Q: What does MACE-MPA-0 (machine-learned potential) give for Sc₂MgCdIn₂O₈ (Pm, monoclinic) (remark: without LO-TO splitting)?
A: The ω_max(Γ) is 648 cm^-1.

Task: estimate the PET-OMAD-S (machine-learned potential) result for a two-dimensional crystal of gallium monoselenide (remark: without LO-TO splitting).
Answer: ω_max(Γ) 298 cm^-1

Q: What does DFT-LDA give for caesium chloride (Pm3̄m, cubic) (remark: without LO-TO splitting)?
A: The ω_max(Γ) is 112 cm^-1.
Measurements on CsCl (Pm-3m) find a highest zone-centre phonon of 101 cm⁻¹ (film, far-infrared transmission).

Q: What does DFT (PBE) give for GaAlAsSb (R3m, rhombohedral) (under biaxial strain of +2% in the (101̄0) plane, other dimensions fixed) (remark: without LO-TO splitting)?
A: The ω_max(Γ) is 302 cm^-1.

Task: estimate the DFT (PBE) result for Sr2YInTe5 (Cmc21) (remark: without LO-TO splitting).
Answer: ω_max(Γ) 196 cm^-1

Task: estimate the Stillinger-Weber (force field) result for ordered CdTe₀.₇₅Se₀.₂₅ (P4̄3m, cubic) (biaxial ε_∥ = -3%, (111) plane) (remark: without LO-TO splitting).
Answer: ω_max(Γ) 235 cm^-1

Q: What does DFT (PBE) give for B20 CoSi (P213) (remark: without LO-TO splitting)?
A: The ω_max(Γ) is 423 cm^-1.
Experiment gives it a highest zone-centre phonon of 423.4 cm⁻¹ (B20 cubic, single crystal, 40 K, inelastic neutron scattering).

Q: What does GFN1-xTB (tight binding) give for ordered Si₀.₅Ge₀.₅ (P6̄m2, hexagonal) (uniaxial strain ∥ [112̄0]: -1.6%) (remark: without LO-TO splitting)?
A: The ω_max(Γ) is 445 cm^-1.
In the lab, Si0.5Ge0.5 (diamond-type random alloy, Fd-3m) shows a highest zone-centre phonon of 490 cm⁻¹ (film, 300 K, Raman scattering).

Q: What does PET-MAD-S 1.6 (machine-learned potential) give for YGaSe₂H₂ (Pmm2, orthorhombic) (remark: without LO-TO splitting)?
A: The ω_max(Γ) is 1166 cm^-1.

Task: estimate the MACE-MPA-0 (machine-learned potential) result for dhcp aluminium (remark: without LO-TO splitting).
Answer: ω_max(Γ) 245 cm^-1

Task: estimate the PET-OMat-S (machine-learned potential) result for alpha-zirconium (P6₃/mmc, hexagonal) (biaxial ε_∥ = -1.5%, (101̄0) plane) (remark: without LO-TO splitting).
Answer: ω_max(Γ) 153 cm^-1

Q: What does SevenNet-l3i5+D3(BJ) (machine-learned potential) give for ZrGeO4 (Cmmm) (remark: without LO-TO splitting)?
A: The ω_max(Γ) is 759 cm^-1.
As measured, ZrGeO4 (I41/a) has a highest zone-centre phonon of 802 cm⁻¹ (powder, Raman spectroscopy).

Q: What does DFT (PBEsol) give for InGa₂AlO₆ (R3, rhombohedral) (remark: without LO-TO splitting)?
A: The ω_max(Γ) is 670 cm^-1.

Task: estimate the DFT (PBE) result for PtPdSi (F4̄3m, cubic) (remark: without LO-TO splitting).
Answer: ω_max(Γ) 312 cm^-1

Q: What does r2SCAN meta-GGA give for TaSi (P6₃/mmc, hexagonal) (P = 3 GPa) (remark: without LO-TO splitting)?
A: The ω_max(Γ) is 477 cm^-1.

Task: estimate the rigid-ion Morse (force field) result for ordered Ge₀.₅Si₀.₅O₂ (Cmmm, orthorhombic) (biaxial ε_∥ = +1.5%, (001) plane) (remark: without LO-TO splitting).
Answer: ω_max(Γ) 980 cm^-1